DFT results

LiCuNiF<sub>5</sub> (space group C2/c) was studied in a study of an altermagnet's splitting in HSE06 (with r2SCAN+U's k-mesh correction), where its average altermagnetic splitting ⟨ΔE⟩ from HSE06 equals 0.042 eV. Within r2SCAN+rVV10, romarchite (tin monoxide) is found to have a calculated density of 6.52 g/cm3, an E<sub>hull</sub> (compound itself excluded from the hull) of 39 meV per atom, an E<sub>coh</sub> of 4.58 eV/atom and a density of states at the Fermi level of 0.02 per eV per atom. Measurements on SnO (P4/nmm) find a density of 6.446 g/cm³ (tetragonal, 273 K) and a cohesive energy of 833 kJ/mol (heats of formation). KMnMoF<sub>6</sub> (space group F-43m) was studied in DFT (PBE), where its heat of formation equals -2.42 eV/atom. AgCuCl<sub>2</sub> (space group P2/m) was studied in r2SCAN+rVV10, where its mean atomic volume equals 20.8 Å³/atom. Within DFT (PBE), Cs<sub>4</sub>PtI<sub>2</sub> (space group Fd-3m) is found to have a heat of formation of -0.84 eV/atom. In<sub>2</sub>SnS<sub>4</sub> (space group Fd-3m) was studied in HSE06 hybrid DFT, where its calculated smallest direct gap equals 1.79 eV. Within r2SCAN meta-GGA, potassium perchlorate (space group P6<sub>2</sub>22) is found to have a net spin moment of 0.00 Bohr magnetons per atom. (As<sub>4</sub>S<sub>4</sub>)(SBr<sub>2</sub>) (space group P1) was studied in r2SCAN+D4, where its calculated density equals 3.26 g/cm3. Within r2SCAN meta-GGA, Li2LaPt2As2 (space group R-3m) is found to have a heat of formation of -1.06 eV/atom. Within DFT (PBE), Zr7B10S2 (space group P-6m2) is found to have a mean atomic volume of 11.7 Å³/atom. Within r2SCAN meta-GGA, Ca<sub>3</sub>La<sub>2</sub>Pb<sub>3</sub> (space group P6<sub>3</sub>/mcm) is found to have a heat of formation of -0.75 eV/atom. ordered Cs<sub>0.5</sub>K<sub>2.5</sub>As (space group P3m1) was studied in r2SCAN+rVV10, where its heat of formation equals -0.46 eV/atom. RbLi2As (space group Pmmn) was studied in r2SCAN meta-GGA, where its mean atomic volume equals 25.1 Å³/atom. Within DFT (PBEsol), La<sub>2</sub>PtSe<sub>4</sub> (space group I-42d) is found to have a net spin moment of 0.00 Bohr magnetons per atom. niobium oxyphosphate (space group C2) was studied in PBE0, where its PBE0 band gap equals 5.41 eV. Cd<sub>2</sub>Al<sub>2</sub>Te<sub>5</sub> (space group Imm2) was studied in HSE06 hybrid DFT, where its calculated smallest direct gap equals 1.35 eV. Within r2SCAN meta-GGA, La5IrPb3 (space group P63/mcm) is found to have a net spin moment of 0.00 Bohr magnetons per atom. Within HSE06 hybrid DFT, Li<sub>2</sub>CaSc<sub>2</sub>O<sub>5</sub> (space group Cm) is found to have a mean atomic volume of 11.4 Å³/atom. NaInSe2 (space group R-3m) was studied in HSE06 with spin-orbit coupling, where its difference between the direct and fundamental band gaps (HSE06+SOC) equals 0.22 eV and its spin–orbit lowering of the HSE06 gap E<sub>g</sub> equals 0.05 eV. B2 TiOs was studied in DFT (PBE), where its net spin moment equals 0.00 Bohr magnetons per atom. Within r2SCAN meta-GGA, La<sub>3</sub>P<sub>2</sub>S (space group I4/mmm) is found to have a heat of formation of -2.07 eV/atom. Within r2SCAN+U, tantalum pentafluoride (space group I4/m) is found to have a mean atomic volume of 14.1 Å³/atom. Measurements on TaF5 (C2/m) find a volume of 14.23 Å³/atom (diffraction). Mn2Be2Al (space group I4/mmm) was studied in r2SCAN meta-GGA, where its calculated density equals 4.16 g/cm3, its E<sub>hull</sub> (compound itself excluded from the hull) equals 425 meV per atom, its E<sub>coh</sub> equals 3.38 eV/atom and its density of states at the Fermi level equals 0.38 per eV per atom. PbCdSe2 (space group P3m1) was studied in r2SCAN+rVV10, where its calculated density equals 6.79 g/cm3, its E<sub>hull</sub> (compound itself excluded from the hull) equals 30 meV per atom and its E<sub>coh</sub> equals 3.13 eV/atom. Within r2SCAN+rVV10, TlTaN<sub>2</sub>Br<sub>6</sub> (space group Cm) is found to have a heat of formation of -0.84 eV/atom. Within r2SCAN+rVV10, vacancy-ordered double perovskite Rb2ZrCl6 (space group Fm-3m) is found to have a calculated density of 3.10 g/cm3, an E<sub>hull</sub> (compound itself excluded from the hull) of -133 meV per atom and an E<sub>coh</sub> of 4.07 eV/atom. Measurements on it find a density of 2.94 g/cm³ (298 K). Within DFT (PBE), EuRe4B4 (space group P42/n) is found to have a rigidity modulus of 116 GPa and an E-modulus of 301 GPa. PtBe (space group Pm-3m) was studied in r2SCAN meta-GGA, where its mean atomic volume equals 11.3 Å³/atom. Within r2SCAN+rVV10, ZnBe3ReN5 (space group P21) is found to have a heat of formation of -0.63 eV/atom. cobalt digermanide (space group Cmce) was studied in DFT (PBEsol), where its calculated density equals 8.07 g/cm3 and its density of states at the Fermi level equals 0.37 per eV per atom. In the lab, CoGe2 (face-centered orthorhombic) shows a density of 7.5 g/cm³. Within r2SCAN+U, Cs<sub>8</sub>Mn<sub>3</sub>F<sub>16</sub> (space group P4/mmm) (remark: the magnetic order is undecided) is found to have a net spin moment of 0.48 Bohr magnetons per atom. Within r2SCAN meta-GGA, cadmium sulphate (space group P3<sub>1</sub>21) is found to have a net spin moment of 0.00 Bohr magnetons per atom.